Sc2Ti2As3 in I213, no. 199 was studied in DFT (PBEsol), where its heat of formation equals -1.10 eV atom⁻¹.

Mg3Ag in P63/mmc, no. 194 was studied in r2SCAN meta-GGA, where its heat of formation equals -0.11 eV atom⁻¹.

Within r2SCAN meta-GGA, Pb3Bi2Si3O12 in P63/m, no. 176 is found to have a heat of formation of -2.10 eV atom⁻¹.

Within r2SCAN+U, K2MnPdCl6 in P21/c, no. 14 is found to have a heat of formation of -1.60 eV atom⁻¹.

Within DFT (PBE), Cs2MgTiSe4 in Fddd is found to have a heat of formation of -1.30 eV atom⁻¹.

LuOsBeSi2 in I-4m2 was studied in DFT (PBE), where its heat of formation equals -0.49 eV atom⁻¹.

CsAlO2 in Fd-3m, no. 227 (no spin) was studied in DFT (PBE), where its heat of formation equals -2.49 eV atom⁻¹.

Within optB86b-vdW, NaReO4 in I41/a, no. 88 is found to have a heat of formation of -1.95 eV atom⁻¹. In experiments on NaReO4 (I41/a), the formation enthalpy is -1057 kJ/mol (evaluated thermochemical data).

Within r2SCAN meta-GGA, Na2Co2Si2O7 in C2, no. 5 is found to have a heat of formation of -2.20 eV atom⁻¹.

Within r2SCAN+U, YbCrO3 in Pnma is found to have a heat of formation of -3.00 eV atom⁻¹.

ThSiO4 in I41/a was studied in DFT (PBE), where its heat of formation equals -3.27 eV atom⁻¹. Experiment gives ThSiO4 (I41/amd) a formation enthalpy of -2144 kJ/mol (powder, 298 K, oxide melt solution calorimetry).

TmAgF4 in P21/m, no. 11 was studied in r2SCAN meta-GGA, where its heat of formation equals -3.40 eV atom⁻¹.